First-principles data

compound & symmetry & system & method & remark & result & experiment \\
\hline
Fe$_{5}$Ir & P4/mmm & - & optB88-vdW & - & electronic DOS in a window of about ±0.2 eV centered on the Fermi energy 0.953 states/eV per atom; spin polarization ratio near the Fermi energy 12.69 %; largest local spin magnetic moment μ$_{spin}$ 2.674 μ_B & - \\
Ni$_{2}$Sn$_{3}$ & - & (0001) thin film, ca. 12 Å thick, outermost tin exchanged for aluminum & HSE & doubtful & electronic DOS in a window of about ±0.2 eV centered on the Fermi energy 0.351 states/eV per atom & - \\
orthorhombic LuFeO3 & Pnma & (100) surface, 8.3 Å film & r²SCAN & - & electron affinity (EA) 4.43 eV & - \\
Cd$_{2}$Hg$_{2}$S$_{3}$Te & Pm & neutral Cd antisite on the Hg site (Cd$_{\mathrm{Hg}}$) (next to 3 S and 1 Te), supercell of 32 atoms & SCAN & doubtful: the k-points may have missed a band edge, or a crossing of bands & theoretical HOMO-LUMO gap 0.055 eV & - \\
Y$_{6}$SiTe$_{3}$S$_{2}$ & C2/m & - & GGA-PBEsol & - & electronic DOS in a window of about ±0.4 eV centered on the Fermi energy 0.370 states/eV per atom & - \\
BaNaSeF & P4/nmm & - & PET-MAD-S 1.6 (machine-learned potential) & - & atomic volume 24.4 Å³/atom & - \\
RuB$_{2}$ & Pmmn & - & AM05 & doubtful: the average over energy may be far from the value at the Fermi level itself, and can even change the other way & electronic DOS in a window of about ±0.4 eV centered on the Fermi energy 0.255 states/eV per atom & - \\
Ca$_{3}$V$_{2}$O$_{8}$ & C2/m & Mg atom occupying a vanadium lattice site (Mg$_{\mathrm{V}}$), substituted fraction x = 1/8 & optPBE-vdW & doubtful & theoretical largest energy gap near the Fermi level 2.471 eV & undoped Ca3V2O8 (R3c): band gap 3.55 eV (powder, UV-vis diffuse reflectance) \\
(110) Zr$_{8}$C$_{3}$N$_{2}$ surface & C2/m & 16.7 Å thin film & HSE & doubtful: it includes the strain energy of another functional's geometry & surface energy per unit area 2.22 J/m² & - \\
MgCdHg$_{2}$Se$_{4}$ & I$\bar{4}$2m & Ag atom occupying a Cd lattice site (Ag$_{\mathrm{Cd}}$), substituted fraction x = 1/4 & r²SCAN & - & ΔE$_{sub}$ 1.98 eV & - \\
Au$_{7}$Al$_{3}$ & P6$_{3}$mc & neutral Al antisite on the Au site (Al$_{\mathrm{Au}}$) (12-fold site), Al-rich limit, 40-atom supercell & GGA-PBEsol & doubtful & E$_{form}$ -0.24 eV & - \\
Ti$_{2}$ZnAl$_{3}$ & Cmmm & - & GGA-PBEsol & - & E$_{f}$ -0.41 eV/atom & - \\